Calculated properties

K2Sn2O3 (space group I213) was studied in r²SCAN+rVV10, where its formation energy equals -1.64 eV atom⁻¹. Within r²SCAN+rVV10, triclinic Ir4Ge3As2Se3 (space group P1) is found to have a B0 of 157 GPa. As measured, SrTi2O5 (Cmm2) has a volume of 24.65 Å³/atom (diffraction). Within DFT (r2SCAN), orthorhombic SrTi2O5 (space group Cmcm) is found to have an atomic volume of 12.2 A^3/atom. Within DFT (r2SCAN), monoclinic SnGeSe2 (space group Cm) is found to have a modulus of rigidity of 19 GPa and a Young's modulus of 48 GPa. Within hybrid DFT (HSE06), tetragonal CsPbF3 (space group P4mm) is found to have a theoretical lowest direct bandgap of 4.40 eV. Within anisotropic Eliashberg theory in r²SCAN, AlB2-type VB2 (spin-orbit: if heavy) is found to have a r2SCAN superconducting critical temperature from the anisotropic Eliashberg equations with any spin–orbit coupling (SOC) correction applied of 0.4 K. trigonal La2AlI3 (space group P-3m1) was studied in DFT-PBEsol, where its B0 equals 16 GPa. Within r²SCAN+rVV10, harmonic, tetragonal CuAuAl2Te4 (space group I-42m) (element: Cu) is found to have a r2SCAN+vdW rms vibrational amplitude of Cu per Cartesian direction at 298 K of 0.137 Å. A (111) slab of cubic La3Bi3O11 (space group Pn-3) was studied in DFT (r2SCAN), where its surface energy equals 0.41 J/m2. Within optB86b-vdW, orthorhombic CsCuMgTe3 (space group Cmcm) is found to have a density of 5.57 g/cc, a decomposition energy ΔEd (compound minus competing phases) of 113 meV/atom and a N(EF) of 0.29 per eV per atom. In experiments on LiAsSe2 (Cc), the band gap is 1.06 eV (powder). rhombohedral LiAsSe2 (space group R-3m) was studied in hybrid DFT (HSE06), where its theoretical electronic band gap equals 1.35 eV. Within DFT (r2SCAN), GdFeNi2 (space group Cm) is found to have a B0 of 114 GPa. monoclinic NbO2 (space group C2/m) was studied in DFT (r2SCAN), where its magnetization M equals 0.00 μB/atom. Within DFT (r2SCAN), trigonal CdGeSb2Te4I2 (space group P-3m1) is found to have an atomic volume of 34.3 A^3/atom. Within r²SCAN+rVV10, Ba2BiHgO6 (space group Fm-3m) is found to have a B0 of 119 GPa. monoclinic Pb2Y3SbTe8 (space group C2/m) was studied in r²SCAN+rVV10, where its formation energy equals -1.02 eV atom⁻¹. Within r²SCAN+rVV10, OsMo2Te4 (space group P-1) (temperature: 300) is found to have a lattice thermal conductivity κL in the c direction at 300 K from the phonon BTE with the r2SCAN functional of 7.68 W/m·K. Measurements on ZnSc2S4 (Fd-3m) find an optical gap of 2.1 eV (at 300 K, by optical measurement). Within hybrid DFT (HSE06), spinel ZnSc2S4 is found to have a theoretical lowest direct bandgap of 1.57 eV. Within AMSET without the carriers' screening of phonons (r²SCAN's bands fitted to HSE06's, with spin-orbit coupling), AuSbTe (space group C2/c) (temperature: 600, bands: hse06, carriers: holes, doping: 19) is found to have a hole POP scattering rate at 600 K (undoped crystal) of 12.7 per ps and a Seebeck coefficient calculated with AMSET at 600 K and a hole concentration of 10¹⁹ cm⁻³ of 303 uV/K. The (30-34) surface of Zr5Al4 (space group P63/mcm) was studied in DFT (r2SCAN), where its WF equals 3.95 eV. PtS2 (space group P-3m1) (carriers: electrons) was studied in PBEsol, with HSE06's band energies (remark: not converged), where its c-axis electron mobility (tetragonal, trigonal or hexagonal) equals 350 cm²/Vs. orthorhombic Si3P3H (space group Pnma) was studied in TASK, where its theoretical Eg^dir − Eg (TASK) equals 0.08 eV. Pd6BH3 (space group P31m) was studied in DFT (r2SCAN), where its magnetization M equals 0.00 μB/atom. Within DFT (r2SCAN), KTa(BO3)2 (space group R-3) is found to have a density of 4.47 g/cc, a decomposition energy ΔEd (compound minus competing phases) of 13 meV/atom and an E_coh of 6.59 eV atom⁻¹. Within HSE06 with spin-orbit coupling, ScInSb2B3N3Te6 (space group P3) is found to have a fraction of the CBM spin texture along a single axis (HSE06) of 50 %, a spin splitting at the bottom of the conduction band with the HSE06 hybrid functional of 0.000 meV, a bandgap calculated using HSE06 with SOC of 0.11 eV, a HSE06 spin-splitting energy ΔE at the VBM of 0.000 meV, a coefficient of the k-linear term in the valence-band-edge spin splitting calculated with HSE06 of 0.01 eV Å and a CBM k-linear spin-splitting strength (HSE06+SOC) of 0.23 eV Å. Within DFT-PBEsol, tetragonal ScHfCu4 (space group P4/mmm) is found to have an electrical resistivity at 300 K of 27.1 μΩ-cm. Pb3Hf2O9F2 (space group C2/c) was studied in G0W0@r²SCAN, where its G0W0 onset of fast impact ionisation for electrons equals 7.8 eV, its fast impact ionisation onset E_onset for holes (G₀W₀) equals 3.6 eV, its G0W0 quasiparticle lifetime of electrons 15 eV above the conduction band minimum equals 2.04 fs and its theoretical G₀W₀ bandgap Eg entering the impact ionisation rates equals 1.52 eV. Within DFT-PBEsol, CaHf5TiTaCo7Sb8 (space group R3m) is found to have a formation energy of -0.70 eV atom⁻¹. tetragonal Ba4PtP2 (space group I-42d) (temperature: 600, bands: hse06, carriers: electrons, doping: 19) was studied in r²SCAN's bands fitted to HSE06's (with spin-orbit coupling), where its Eg used (HSE06+SOC) equals 1.13 eV. CsAlSeS (space group Cc) (temperature: 300) was studied in DFT (r2SCAN), where its lattice thermal conductivity κL in the c direction at 300 K from the phonon BTE with the r2SCAN functional equals 2.15 W/m·K. Within DFT (r2SCAN), rhombohedral Ga3Si2As3 (space group R3m) is found to have an optical dielectric constant calculated with r2SCAN of 12.38. Within DFT (r2SCAN), trigonal CaAl4As4 (space group P-3m1) is found to have a theoretical electronic band gap of 0.43 eV.